* Tl2PbSiTe4 (space group I-42m): HSE06 calculated minimum direct energy gap 1.18 eV, calculated fundamental gap including spin–orbit effects 0.53 eV
* Bi3Al5O12 (space group Ia-3d, no. 230): r2SCAN total magnetic moment per atom 0.00 μB/atom
* cubic perovskite barium plutonate: r2SCAN E_form -3.29 eV atom⁻¹ [measured: BaPuO3 (Pnma): formation enthalpy -1661 kJ/mol (a second-law value, by Knudsen-cell mass spectrometry)]
* Ba2YMn3O8 (space group P4/mmm, no. 123): r2SCAN volume per atom 12.6 Å^3/atom
* GdCu2 (space group P6/mmm): r2SCAN mean specific surface energy of the Wulff polyhedron 1.23 J/m², Wulff shape flatness 1.183, elongation of the equilibrium morphology 1, equilibrium crystal shape (ECS) sphericity Ψ 0.95, E_form (5 nm NP) -0.013 eV atom⁻¹
* La2RuIn8 (space group P4/mmm, no. 123): r2SCAN+rVV10 volume per atom 24.8 Å^3/atom
* AlB2-type CaSi2 (space group P6/mmm): r2SCAN theoretical density 2.62 g/cm^3, signed distance to the hull of all other phases (positive above) 94 meV/atom, cohesive energy of the solid 4.14 eV atom⁻¹, DOS(EF) 0.51 per eV per atom [measured: CaSi2 (R-3m): density 2.5 g/cm³ (298 K)]
* ordered Cu2Cd0.875Zn0.125SnS4 (space group I-42m, no. 121): r2SCANh volume per atom 21.0 Å^3/atom
* Bi14WO24 (space group P1, no. 1), substitutional Si impurity at the Bi site: r2SCAN, against HSE06's band edges donor ionization energy ΔED from the conduction band edge 0.81 eV, deepest defect transition level, from the nearer of the VBM and CBM 0.81 eV
* (210)-oriented La2ZnO4 surface (space group Pnma, no. 62): r2SCAN semi-local DFT ionization potential (IP) 5.31 eV, depth of the conduction band minimum below the vacuum level in semilocal DFT 2.02 eV
* SrAg2SiS4 (space group I222): DD-RSH-CAM with spin-orbit coupling calculated bandgap difference (lowest direct − fundamental, DD-RSH-CAM) 0.44 eV
* (010)-oriented Fe5Ir surface (space group Cmmm, no. 65): r2SCAN γ_surf 2.47 J/m²
* Gd4As3 (space group I-43d, no. 220): r2SCAN+rVV10 modulus of elasticity in shear 45 GPa, elastic modulus (E) 113 GPa
* ThFeAl4 (space group Pmma, no. 51): r2SCAN lowest energy change on exchanging the positions of two dissimilar atoms 2.08 eV
* Zr3Ti2Si3 (space group P63/mcm): r2SCAN elongation of the equilibrium morphology 1, Wulff shape flatness 1.09, dominant facet family's share of the equilibrium crystal shape (ECS) area 33 %, mean specific surface energy of the Wulff polyhedron 2.129 J/m², E_form (5 nm NP) -0.604 eV atom⁻¹, equilibrium crystal shape (ECS) sphericity Ψ 0.97
* (221)-oriented AgGaTeS surface (space group Cc, no. 9): r2SCAN+rVV10 γ_surf 0.49 J/m²